Calculated properties

Q: What does GGA-PBEsol give for In<sub>5</sub>Sn in C2/m?
A: The DOS near E<sub>F</sub> (about ±0.2 eV) is 0.467 states/eV per atom.

Task: estimate the MACE-MPA-0 (machine-learned potential) result for FeAg in P4/mmm.
Answer: modulus of rigidity (Hill average) 49.51 GPa, Hill-averaged Young's modulus 131.9 GPa, C<sub>11</sub> 247.4 GPa, C<sub>12</sub> 60.56 GPa, C<sub>13</sub> 103.0 GPa and C<sub>33</sub> 162.0 GPa

Task: estimate the r²SCAN result for CuNiVF<sub>6</sub> in P4<sub>2</sub>nm.
Answer: largest on-site spin moment 2.170 Bohr magnetons

Q: What does revPBE+D3(BJ) give for Ag<sub>2</sub>AuSn in Pm?
A: The DOS near E<sub>F</sub> (about ±0.2 eV) is 0.296 states/eV per atom.

Task: estimate the MACE-MPA-0 (machine-learned potential) result for In12P6BiSb4As in Cm.
Answer: E<sub>form</sub> -0.12 eV per atom

Q: What does r²SCAN give for In<sub>2</sub>Al<sub>4</sub>NP<sub>5</sub> in Cm (uniaxial strain ε = -0.75% along [100])?
A: The calculated E<sub>g</sub> is 0.35 eV.

Q: What does WC give for In<sub>4</sub>LiF<sub>5</sub> in R-3m (keeping the Na<sub>4</sub>LiF<sub>5</sub> lattice)?
A: The DOS near E<sub>F</sub> (about ±0.2 eV) is 0.080 states/eV per atom.

Task: estimate the WC result for Hf<sub>3</sub>CN in R-3 (remark: doubtful: it includes the strain energy of another functional's geometry).
Answer: E<sub>form</sub> -1.12 eV per atom

Task: estimate the SevenNet-0 (machine-learned potential) result for alpha-copper indium diselenide (+1.5% (001) biaxial strain).
Answer: average volume per atom 25.6 Å³ per atom
When unstrained CuInSe2 (I-42d) is measured, the volume is 24.30 Å³/atom (293 K, diffraction).

Q: What does GGA-PBEsol give for ZrTi<sub>2</sub>N<sub>3</sub> in I4/mmm (+1% (001) biaxial strain)?
A: The average volume per atom is 10.4 Å³ per atom.

Task: estimate the GFN1-xTB (tight binding) result for NbRu3O8 in Cmmm (at 4 GPa).
Answer: average volume per atom 10.4 Å³ per atom

Q: What does WC give for strontium hafnate (SrHfO<sub>3</sub>) in Imma (under biaxial strain of +3% in the (001) plane, other dimensions fixed)?
A: The electron effective mass m* is 0.56 m0.

Q: What does GGA-PBE give for Zn<sub>5</sub>SSe<sub>2</sub>Te<sub>2</sub> in R3m (+2.4% uniaxial deformation along [11-20], cell otherwise fixed) (remark: doubtful: the differences between the cells may be largely numerical noise or rounding)?
A: The orientationally averaged effective hole mass (harmonic average) is 0.191 m0.

Task: estimate the SevenNet-l3i5 (machine-learned potential) result for In<sub>2</sub>GeSiO<sub>7</sub> in Cm.
Answer: modulus of rigidity (Hill average) 50.50 GPa, Hill-averaged Young's modulus 134.4 GPa, Poisson's ratio (Hill) 0.331, v<sub>L</sub> (polycrystal) 6.214 km s⁻¹, S-wave velocity of the polycrystalline material 3.124 km s⁻¹ and elastic-constant Debye temperature T<sub>D</sub> 444.7 K

Q: What does PW91 give for KNaZn2F6 in Fm-3m (+3% uniaxial strain along [001]) (remark: doubtful)?
A: The orientationally averaged effective hole mass (harmonic average) is 1.125 m0.

Q: What does PET-OMAD-S (machine-learned potential) give for AgPd6AuSn4 in C2/m?
A: The modulus of rigidity (Hill average) is 26.56 GPa and the Hill-averaged Young's modulus is 74.84 GPa.

Task: estimate the GGA-PBEsol result for TiWRuCu in P4mm.
Answer: DOS near E<sub>F</sub> (about ±0.2 eV) 0.704 states/eV per atom and average Fermi velocity 3.272 10⁵ m/s

Q: What does GGA-PBEsol give for a sheet of MnCrO4 (on the lattice of FeCrO4) (remark: doubtful)?
A: The magnetic moment per atom is 0.83 μB/atom.

Task: estimate the SevenNet-l3i5 (machine-learned potential) result for SnSi<sub>3</sub>C<sub>4</sub> in Amm2 (uniaxial strain ε = +0.8% along [100]).
Answer: lowest optical-branch frequency at the BZ center (negative for an imaginary mode) 151.6 cm-1

Task: estimate the GGA-PBE result for ferric oxide (Fe<sub>2</sub>O<sub>3</sub>) in R-3c (+1.5% (10-10) biaxial strain).
Answer: magnetic moment per atom 0.40 μB/atom
Measurements on unstrained Fe2O3 (γ, Fd-3m) find a saturation moment per atom of 0.48 μB (per Fe8/3O4 formula unit).

Task: estimate the rSCAN result for a 2D sheet of Mo<sub>2</sub>S<sub>3</sub>Se (remark: doubtful).
Answer: electron affinity χ 4.59 eV

Q: What does GGA-PBEsol give for GaAlN<sub>2</sub> in P3m1 (uniaxial strain ε = +2% along [0001])?
A: The lattice constant a is 3.135 Å, the c lattice constant is 10.38 Å, the density is 4.685 g/cm³, the average nearest-neighbour interatomic distance is 1.921 Å, the d<sub>min</sub>(Al–first shell) is 1.909 Å and the longest Al–neighbour distance in the first coordination sphere is 1.918 Å.

Q: What does RPBE give for Mn<sub>2</sub>SSe in C222 (remark: doubtful)?
A: The orientationally averaged effective hole mass (harmonic average) is 1.791 m0.

Q: What does PET-OMat-S (machine-learned potential) give for IrCoSi<sub>4</sub> in P4/mmm?
A: The E<sub>form</sub> is -0.46 eV per atom.